Calculated properties

Task: estimate the PBEsol+D3(BJ) result for cubic AgBC4N4 in P-43m.
Answer: calculated bandgap energy 4.4 eV

Q: What does optB88-vdW give for tetragonal Zn4CuGaAs in P4/mmm?
A: The calculated bandgap energy is 0.0 eV.

Q: What does r²SCAN+SOC give for monoclinic WAlO4 in C2/m ((010) plane strained biaxially by +1%, remaining dimensions unchanged)?
A: The calculated bandgap energy is 1.4 eV.

Task: estimate the hybrid DFT (HSE06) result for monoclinic La4PAsSb2 in P2/m (under uniaxial strain of -1% in the [001] direction).
Answer: calculated bandgap energy 0.0 eV

Task: estimate the DFT-PBEsol result for Mo3Nb in Cmcm.
Answer: calculated bandgap energy 0.0 eV

Q: What does r²SCAN-L give for orthorhombic BaYCuSe3 in Cmcm?
A: The calculated bandgap energy is 1.2 eV.

Task: estimate the hybrid DFT (HSE06) result for ZnSiSb2 in I-42d (+1% biaxial strain in the (100) plane, other dimensions held).
Answer: calculated bandgap energy 1.1 eV

Task: estimate the DFT (LDA) result for PbB2S4 in I422.
Answer: calculated bandgap energy 2.4 eV

Q: What does DFT-PBEsol give for rhombohedral Li5HF4 in R-3m (+2% (0001) biaxial strain)?
A: The calculated bandgap energy is 5.0 eV.

Q: What does DFT (LDA) give for monoclinic MgCN2 in C2/m?
A: The calculated bandgap energy is 3.6 eV.

Task: estimate the r²SCAN+SOC result for orthorhombic NbP in Cmcm.
Answer: calculated bandgap energy 0.0 eV
Measurements on NbP (I41md) find a band gap of 0 eV (a metal, no gap).

Q: What does HSE06+D3(BJ) give for triclinic AsP7 in P1?
A: The calculated bandgap energy is 0.4 eV.

Task: estimate the optB88-vdW result for cubic MgSc3O in Pm-3m ([110]–[001] shear strain: +4.5%).
Answer: calculated bandgap energy 0.0 eV

Q: What does DD-r²SCANH give for Zn2Al3InO8 in R-3m?
A: The calculated bandgap energy is 6.1 eV.

Task: estimate the DFT (r2SCAN) result for orthorhombic Zr3Ga in Pmmn (lattice fixed to that of Ti3Ga).
Answer: calculated bandgap energy 0.0 eV

Task: estimate the hybrid DFT (HSE06) result for tetragonal Zr2CuAs4 in P-4m2 ((001) plane strained biaxially by +1.5%, remaining dimensions unchanged).
Answer: calculated bandgap energy 0.0 eV

Task: estimate the DFT (r2SCAN) result for tetragonal MgAuZn2Se4 in I-42m.
Answer: calculated bandgap energy 0.0 eV

Task: estimate the hybrid DFT (HSE06) result for fluorite-type BaF2 (starting from the CaF2 prototype).
Answer: calculated bandgap energy 8.8 eV
Experimentally, BaF2 (Fm-3m) has a band gap of 10.59 eV.

Q: What does evGW0@r²SCAN give for 2H-WS2 in P63/mmc?
A: The calculated bandgap energy is 1.5 eV.
As measured, it has a band gap of 1.35 eV (2H, bulk).

Q: What does r²SCAN+D3(BJ)-ATM give for Sc2HfO5 in C2/c?
A: The calculated bandgap energy is 4.6 eV.

Task: estimate the GW (G0W0@HSE06) result for cubic Ca3SbBr3 in Pm-3m.
Answer: calculated bandgap energy 3.7 eV

Q: What does M06-SX give for MgPtSi in P4/nmm?
A: The calculated bandgap energy is 0.0 eV.
Experiment gives MgPtSi (phase not stated) a band gap of 0 eV (a metal, no gap).

Task: estimate the optB86b-vdW result for cubic TaCo in Pm-3m (lattice fixed to that of VCo).
Answer: calculated bandgap energy 0.0 eV

Task: estimate the DFT-PBEsol result for YSO in Cmce.
Answer: calculated bandgap energy 1.0 eV